Simulation summary

Hf2OTi2 [P4/mmm, No. 123], ε_[110] = +1%, uniaxial; HSE06; computed bandgap energy: 0.0 eV
Mg2O3Zn [Cmc21, No. 36]; DD-RSH-CAM; computed bandgap energy: 6.1 eV
Pt [Fm-3m, No. 225]; HISS; computed bandgap energy: 0.0 eV; vs measured: band gap = 0 eV (a metal, no gap)
PdPtSi2 [Pmn21], on the lattice of CoPtSi2; PBEsol; λep: 0.294; electronic mean free path at T = 300 K: 11.78 nm
GaGeInN4Zn [Pm, No. 6]; HISS+SOC; computed bandgap energy: 2.0 eV
BeHgMg2Te6Zn2 [C2, No. 5]; MACE-MPA-0 (machine-learned potential); average volume per atom: 31 Å3/atom
CaVZnF6 [P312]; PBEsol; electron effective mass: 0.73 m0
As2S2Se [R3m, No. 160]; M08-SO; computed Eg (direct): 3.141 eV
GaAlPSb [P-4m2]; r2SCAN (remark: without LO-TO splitting); highest optical phonon frequency at Γ: 404 cm^-1
ZrMoRu [I4mm]; HSE12s; computed bandgap energy: 0.0 eV
Sr2AlFeO6 [Fm-3m]; PBEsol (remark: not the ground state; doubtful: the cell and its end members may not have kept one structure); ΔH_mix relative to SrFeO3 (Pm-3m) and SrAlO3 (Pm-3m): -52.38 meV/atom
Al3CuIrNi [P4mm, No. 99]; r2SCAN; lattice constant a: 2.948 Å; lattice parameter c: 8.759 Å; crystallographic density Dx: 8.624 g/cm³; mean nearest-neighbour distance: 2.528 Å; average distance between Ni and its 8 nearest neighbours: 2.494 Å
F2H4K3Na3 [Cm, No. 8]; SevenNet-0 (machine-learned potential); S-wave velocity of the polycrystalline material: 2.541 km s⁻¹; Debye temperature (elastic): 319.3 K
BCNb2 [Amm2, No. 38]; r2SCAN; wavenumber of the lowest-lying optical phonon at the Brillouin zone centre (negative if imaginary): 111.4 cm^-1
Au4KNb2S8Tl [Pm, No. 6]; HSE06; average volume per atom: 28 Å3/atom
RhPdO2 [R-3m]; HSE12s; computed bandgap energy: 0.0 eV; vs measured: band gap = 0 eV (metallic, no gap)
AuBi [Cmcm, No. 63]; LDA; mean density of states in a window of roughly ±0.2 eV centred on EF: 0.434 states/eV per atom; mean magnitude of the group velocity on the Fermi surface: 8.270 10⁵ m/s
La6InAgZn4 [I4/mmm]; PET-OMat-S (machine-learned potential); wavenumber of the lowest-lying optical phonon at the Brillouin zone centre (negative if imaginary): 27.94 cm^-1
Ga4AlPAs4 [R3m]; PET-OMat-S+D3(BJ) (machine-learned potential); E_f: -0.3 eV per atom
Mg2SeTe [R-3m], +1% uniaxial strain along [1-100], other dimensions held; HSE06; wavenumber of the lowest-lying optical phonon at the Brillouin zone centre (negative if imaginary): 69.78 cm^-1
Ge2Ti [I4/mmm, No. 139]; HSEsol; average volume per atom: 15 Å3/atom; vs measured: Ge2Ti (Fddd): volume = 15.97 Å³/atom (diffraction)
GaInSSe2TeZn [P1, No. 1]; r2SCAN; wavenumber of the lowest-lying optical phonon at the Brillouin zone centre (negative if imaginary): 65.69 cm^-1
AgF2K [P63/mmc, No. 194], (11-20) biaxial strain, ε = -3%; PBEsol; computed bandgap energy: 1.5 eV
ClCuF5LiSr [P1, No. 1]; SevenNet-0 (machine-learned potential); G_Hill: 16.59 GPa; aggregate Young's modulus Y (VRH): 44.19 GPa; maximum phonon frequency at Γ (simulation cell): 412.1 cm^-1; ΔH_mix relative to LiSrCuF6 (P312) and LiSrCuCl6 (P312): -4.977 meV/atom; ν_VRH: 0.332; longitudinal acoustic velocity (polycrystalline average): 4.286 km s⁻¹